Benchmark for SmCo9Si2 (I41/amd)

Lattice constant a: calculated: DFT-PBE 9.684 Å | experiment: 9.752 Å (diffraction)
Lattice constant c: calculated: DFT-PBE 6.288 Å | experiment: 6.304 Å (diffraction)
Volume: calculated: DFT-r2SCAN 12.36 Å³/atom; DFT-PBE 12.29 Å³/atom | experiment: 12.49 Å³/atom (diffraction)